Simulation summary

We ran HSE on CsRbH4As2 in Pm and found that its computed electronic band gap is 2.37 eV.
We ran HSE on LiSn₂Br₅ in P1, triclinic and found that its computed smallest valence-to-conduction band gap at the same k-point is 2.523 eV.
We ran HISS on aluminium orthophosphate (AlPO₄) in P2₁, monoclinic ((001) in-plane biaxial strain of +2.4%) and found that its lowest optical phonon frequency at Γ (imaginary shown as negative) is 10.14 1/cm.
We ran HSE on Ru₂FePd₅ in I4/mmm, tetragonal (remark: not the ground state; doubtful) and found that its lowest optical phonon frequency at Γ (imaginary shown as negative) is 102.2 1/cm.
We ran GGA-PBEsol on Cs₂FeCdC₆N₆ in Fm3̄m, cubic and found that its lowest optical phonon frequency at Γ (imaginary shown as negative) is -66.17 1/cm.
We ran HSE on In4BSb5 in R3m and found that its formation energy per atom is 0.08 eV per atom.
When Li₂CdGeS₂Te₂ in Fmm2, orthorhombic is calculated with GGA-PBEsol (remark: doubtful), the hole effective mass (harmonic mean over directions) is 0.606 m0.
When In₄AlSb₅ in I4̄, tetragonal is calculated with r²SCAN, the volume per atom is 33.9 Å³ per atom.
When ThSe2Cl2 in C2/m is calculated with rVV10, the bulk modulus is 23 GPa.
When Sr3GaPO3 in P63/mmc is calculated with r²SCAN+D4, the effective mass of electrons is 0.24 m0.
We ran PBEsol+D3(BJ) on MgSn in P-6m2 and found that its computed electronic band gap is 0.00 eV.
When germanium(IV) selenide (GeSe₂) in P3̄m1, trigonal is calculated with MACE-MPA-0 (machine-learned potential), the volume per atom is 24.4 Å³ per atom.
When ZrRuZnIn in F4̄3m, cubic is calculated with MS2 (remark: doubtful: it includes the strain energy of another functional's geometry), the formation energy per atom is -0.27 eV per atom.
We ran r²SCAN+D4 on SrAcInO₄ in I4mm, tetragonal (remark: doubtful: it includes the strain energy of another functional's geometry) and found that its formation energy per atom is -2.83 eV per atom.
We ran HSE on Ir₅Au in P4/mmm, tetragonal and found that its C33 is 439.6 GPa, its C44 is 154.9 GPa, its ν_H is 0.288, its longitudinal sound velocity v_l (polycrystalline) is 4.928 km/s, its polycrystalline transverse sound velocity is 2.689 km/s and its θ_D from the mean sound velocity is 365.7 K.
We ran HSE on Ti2Rh2SbAs in P-4m2 (remark: doubtful) and found that its effective mass of electrons is 0.63 m0.
We ran r²SCAN on Sb2Te3 in P21/m and found that its volume per atom is 35.7 Å³ per atom. In the lab, Sb2Te3 (R-3m) shows a volume of 31.97 Å³/atom (302 K, diffraction).
When RbKAuP in Ama2, orthorhombic is calculated with HSE, the computed electronic band gap is 1.56 eV.
We ran DFT-LDA on GaAl2N3 in P31m (remark: doubtful: it includes the strain energy of another functional's geometry) and found that its formation energy per atom is -1.60 eV per atom.
We ran r²SCAN+SOC on Mg₂Y₂LuIn in P3̄m1, trigonal ((0001) in-plane biaxial strain of -1.5%) and found that its volume per atom is 25.6 Å³ per atom.
When Ta₆GeSi₂ in P6̄2m, hexagonal is calculated with GGA-PBEsol, the density of states within about 0.2 eV of the Fermi energy is 0.858 states/eV per atom.
When Sr₃PbSe₄ in Pmmm, orthorhombic is calculated with r²SCAN, the formation energy per atom is -1.95 eV per atom.
We ran HSE on Mg2ZnO3 in C2/m and found that its volume per atom is 9.4 Å³ per atom.
When Hg₂SnSiP₄ in I4̄, tetragonal is calculated with vdW-DF-C09, the lowest optical phonon frequency at Γ (imaginary shown as negative) is 39.10 1/cm.
We ran GGA-PBEsol on ScPdAg in Cmcm (on the lattice of ScPdZn) and found that its λ is 0.333 and its electronic mean free path at T = 300 K is 7.191 nm.
When In₂Al₅P₃Bi₄ in R3m, rhombohedral is calculated with r²SCAN50, the volume per atom is 27.3 Å³ per atom.
We ran GGA-PBEsol on MgTaAu₂ in Pmmm, orthorhombic (in the MgTaIr₂ lattice) and found that its density of states within about 0.2 eV of the Fermi energy is 0.612 states/eV per atom, its average electron speed at the Fermi level is 5.027 10⁵ m/s, its free-carrier plasma energy averaged over all directions is 5.928 eV and its (ρλ)_avg over directions is 8.698 10⁻¹⁶ Ω m².
We ran PET-OMat-S (machine-learned potential) on TiPdCuIn in F4̄3m, cubic and found that its bulk modulus is 127 GPa.
When CuNiCo₄ in F4̄3m, cubic (in the TiNiCo₄ lattice) is calculated with r²SCAN+rVV10, the magnetic moment is 1.40 μB/atom.
When Hf₂WIn in P4/mmm, tetragonal is calculated with GGA-PBEsol (remark: without LO-TO splitting), the maximum zone-center phonon frequency (no LO-TO splitting) is 171 1/cm.
When NaIn₃P₂Se₂ in P4̄m2, tetragonal is calculated with PET-OMAD-S (machine-learned potential), the formation energy per atom is -0.48 eV per atom.
We ran r²SCANh on WMo₃Se₈ in P6̄m2, hexagonal (uniaxial [112̄0] strain of +1.5%) and found that its computed smallest valence-to-conduction band gap at the same k-point is 1.679 eV.